Computed values

| crystal | symmetry | case | experiment | method | K0 [GPa] |
|---|---|---|---|---|---|
| Nb2CAs MAX phase | P63/mmc | - | bulk modulus 224 GPa (295 K, synchrotron X-ray diffraction in a diamond anvil cell to 41 GPa) | LAK | 203 |
| wolframite-type indium orthoniobate | - | - | bulk modulus 179 GPa (wolframite) | HSE06 | 186 |
| NaCl-type strontium monoselenide | - | - | bulk modulus 45 GPa (powder, high-pressure X-ray diffraction) | MS2 | 46 |
| chalcopyrite ZnSnP2 | I-42d | - | bulk modulus 69.4 GPa (chalcopyrite, 298 K) | vdW-DF2 | 52 |
| NdB6 | Pm-3m | - | bulk modulus 205 GPa (200 K, from elastic constants) | HSEsol | 187 |
| pyrochlore yttrium dititanate | Fd3̄m | - | bulk modulus 170.7 GPa (single crystal, resonant ultrasound spectroscopy) | r2SCAN | 204 |
| PbCrO4 | P21/c | - | bulk modulus 57 GPa (powder, 295 K, X-ray diffraction in a diamond cell) | BLYP, Reuss's bound, as under hydrostatic pressure | 13 |
| Zn₄Si₂O₇(OH)₂·H₂O | Imm2 | - | bulk modulus 70 GPa (hemimorphite, isothermal, pressure derivative fixed at 4, X-ray diffraction) | HSE06 | 84 |
| BiMn₂O₅ | Pbam | - | bulk modulus 138 GPa (synchrotron powder XRD in diamond anvil cell) | revTPSS, Reuss's bound, as under hydrostatic pressure | 145 |
| otavite (CdCO3) | R-3c | - | bulk modulus 97 GPa | r2SCAN | 107 |
| forsterite (Mg2SiO4) | Pnma | - | bulk modulus 128.8 GPa (ultrasonic) | PBE0 | 130 |
| calcite calcium carbonate | R3̄c | - | bulk modulus 70.2 GPa (calcite, isotropic average, wave velocity) | revTPSS, Reuss's bound, as under hydrostatic pressure | 72 |
| AlB2-type chromium diboride | P6/mmm | - | bulk modulus 240.2 GPa (single crystal, 300 K, rectangular parallelepiped resonance) | LAK | 242 |
| monoclinic copper germanium sulphide | - | - | - | HSEsol | 85 |
| tetragonal zircon bismuth vanadium tetraoxide | I4₁/amd | - | BiVO4 (C2/c): bulk modulus 150 GPa | r2SCAN+rVV10 | 130 |
| NH4Cl | P-43m | - | NH4Cl (solid, Pm-3m): bulk modulus 17 GPa (single crystal, 250 K, single-crystal elastic constants) | BLYP | 19 |
| B1 silver monobromide | - | - | bulk modulus 40.5 GPa (300 K) | LAK | 42 |
| rock-salt hafnium(IV) carbide | - | structure from r2SCAN relaxation | bulk modulus 242 GPa (room-temperature experiment of Brown et al. 1966) | RPA | 244 |
| Ti₂AlC MAX phase | P6₃/mmc | - | bulk modulus 144 GPa (polycrystal, ultrasonic speeds of sound) | optB88-vdW | 138 |
| B1 sodium fluoride | - | - | bulk modulus 46.5 GPa (NaCl structure, 298 K, adiabatic) | PET-OMAD, Reuss's bound at 300 K, on a structure that the potential relaxed and DFT didn't | 41 |
| CeRhAs | Pnma | - | bulk modulus 70 GPa (250 K, synchrotron powder XRD in a diamond anvil cell to 2.5 GPa) | PBEsol | 100 |
| dipotassium magnesium dicarbonate | R3̄m | - | bulk modulus 57 GPa (single crystal, synchrotron single-crystal XRD in a diamond-anvil cell) | revPBE+D3 | 56 |
| caesium manganese bromide | P6₃/mmc | - | - | PBE0 | 12 |
| zirconium tin carbide MAX phase | P6₃/mmc | - | - | HSE06+D3 | 155 |
| GGG | Ia3̄d | - | bulk modulus 169 GPa (X-ray diffraction in a diamond-anvil cell to 10.2 GPa) | PBE | 151 |
| Mn5Si3-type pentatitanium trisilicide | - | - | bulk modulus 140 GPa (single crystal, Hill average of elastic constants measured by resonance) | AM05 | 151 |
| chalcopyrite cadmium germanium diarsenide | I4̄2d | - | bulk modulus 69.7 GPa | AM05 | 58 |
| α-stannous selenide | Pnma | - | bulk modulus 31.1 GPa (alpha-SnSe, GeS type, orthorhombic Pnma, synchrotron powder XRD in DAC) | vdW-DF2 | 18 |
| zircon dysprosium orthovanadate | - | - | bulk modulus 118 GPa (powder, high-pressure X-ray diffraction in boron nitride) | PBEsol, Reuss's bound at 300 K, on the crystal relaxed again in that | 136 |
| alpha-AgGaO2 | R-3m | - | bulk modulus 172 GPa (delafossite, powder, high-pressure X-ray diffraction) | SCAN | 161 |
| gamma'-molybdenum monocarbide | P6₃/mmc | - | - | PBE | 335 |
| sodium magnesium trifluoride | Pnma | - | bulk modulus 75.7 GPa (perovskite, 298 K, adiabatic, Voigt-Reuss-Hill average) | PET-OMat, Reuss's bound at 300 K, on a structure that the potential relaxed and DFT didn't | 61 |